Calculated properties

r2SCAN+rVV10 predicts that Ba6Ga2I3Br (space group C2/m) has an electrons per atom (filled shells, Ba 5p) of 6.0, a band centre from the Fermi level (filled shells, Ba 5p) of -14.52 eV, an electrons per atom (filled shells, Ga 4s) of 1.7, a band centre from the Fermi level (filled shells, Ga 4s) of -5.26 eV, an electrons per atom (filled shells, Ga 4p) of 3.5 and a band centre from the Fermi level (filled shells, Ga 4p) of -0.57 eV. r2SCAN+rVV10 gives NpBi₃Tl₃S₈ (space group R3̄m, #166) an electron mass (in the ab plane) of 0.24 m_e and an electron mass (along c) of 0.23 m_e. r2SCAN gives Cu₂Yb₂O₅ (space group Pna2₁, #33) a nearest neighbours (Cu–O) of 1.92 Å and a nearest neighbours (Yb–O) of 2.19 Å. r2SCAN gives NiPt3Si4 (space group P21/m) a colour CIELAB (L*) of 72, a colour CIELAB (a*) of -1, a colour CIELAB (b*) of -2 and a colour CIELAB (C*) of 2. r2SCAN predicts that MgHfCuZn (space group F-43m) (remark: metallic, and in good metals electrons carry most of the heat) has a bulk over shear modulus of 1.90, a longitudinal sound speed of 4.61 km/s, a transverse sound speed of 2.56 km/s, a mean sound speed of 2.85 km/s, a Debye temperature of 335 K and a minimum lattice thermal conductivity of 0.84 W/(m K). r2SCAN predicts that VZnAsO₆ (space group P3̄1c, #163) has a nearest neighbours (As–O) of 1.83 Å, a nearest neighbours (V–O) of 1.87 Å and a nearest neighbours (Zn–O) of 2.14 Å. r2SCAN predicts that hexagonal Na3P (space group P63/mmc) has an elastic constant (C11) of 55.8 GPa, an elastic constant (C12) of 21.0 GPa, an elastic constant (C13) of 6.6 GPa, an elastic constant (C33) of 65.6 GPa and an elastic constant (C44) of 12.2 GPa. r2SCAN gives Rh₃LaAs (space group I4mm, #107) a volume of 18 Å³ per atom. HSE06 gives Cs2RhCl4F2 (space group C2/m) a theoretical least direct gap of 1.79 eV. r2SCAN+rVV10 predicts that CsAg2SbSe4 (space group I222) has a field gradient Vzz (Sb) of 0.36 ×10²¹ V/m², a field gradient's asymmetry (Sb) of 0.05, a quadrupole coupling size (Sb) of 4.73 MHz, a highest NQR line (Sb) of 1.42 MHz, a field gradient Vzz (Se) of 41.7 ×10²¹ V/m² and a field gradient's asymmetry (Se) of 0.62. r2SCAN gives lanthanum borogermanate stillwellite (space group P3₁, #144) a bulk over shear modulus of 2.20, a longitudinal sound speed of 6.67 km/s, a transverse sound speed of 3.55 km/s, a mean sound speed of 3.97 km/s, a Debye temperature of 513 K and a minimum lattice thermal conductivity of 1.4 W/(m K). r2SCAN gives RuTaBaAs₂ (space group I4̄m2, #119) a mean Bader basin volume (Ba) of 26.1 Å³, a mean Bader basin volume (Ta) of 15.2 Å³, a mean Bader basin volume (Ru) of 20.0 Å³ and a mean Bader basin volume (As) of 25.3 Å³. r2SCAN+rVV10 shifted to the HSE06 gap gives C28H26N4O10S2 (space group P-1) a theoretical onset above band gap of 0.00 eV, an onset of direct absorption at 10 per μm of 2.64 eV, a direct absorption at 589 nm of 0.00 per μm and an efficiency of an ideal solar cell 0.5 μm thick by direct absorption of 10.0 %. r2SCAN shifted to the HSE06 gap gives neodymium gallium garnet (Ga₅Nd₃O₁₂) (remark: 4f levels left out) a refractive index at long wavelengths of 1.92, an electronic permittivity of 3.68, a refractive index at 589 nm of 1.95, a Abbe number of 45, an onset of direct absorption at 1 per μm of 4.98 eV and a theoretical onset above band gap of 0.01 eV. In the lab, it shows a refractive index of 1.985 (powder, at 589 nm, grain immersion) and an electronic permittivity of 3.72 (garnet). r2SCAN predicts that Al₈YCa₃ (space group P3m1, #156) has a volume of 21 Å³ per atom. r2SCAN+rVV10 gives RuLaSb₃ (space group Pbcm, #57) a states at the Fermi level of 0.50 per eV per atom.